Calculated properties

MnSeF (P3m1) / rVV10 / volume: 17.8 Å³ per atom
r-BN (R3m), at 1.5 GPa / GFN1-xTB (tight binding) / volume: 8.5 Å³ per atom [expt.: BN (F-43m) at ambient pressure: volume = 5.91 Å³/atom (diffraction)]
Y<sub>3</sub>LuGa<sub>4</sub> (Cm) / PBEsol / volume: 22.7 Å³ per atom
TaTi<sub>2</sub>Mo<sub>9</sub> (Immm) / r2SCAN+SOC / volume: 15.8 Å³ per atom
La<sub>4</sub>Ge<sub>2</sub>Br<sub>3</sub>Cl (Cm) / rVV10 / volume: 33.0 Å³ per atom
K2NaBi (F-43m) / PBEsol / volume: 34.3 Å³ per atom
BaSrCa<sub>2</sub>Zn (P4/mmm) / PET-OMat-S (machine-learned potential) / volume: 44.6 Å³ per atom
CdSnZn2Te4 (I-4), +1.5% uniaxial strain along [001] / PET-OMat-S (machine-learned potential) / volume: 35.3 Å³ per atom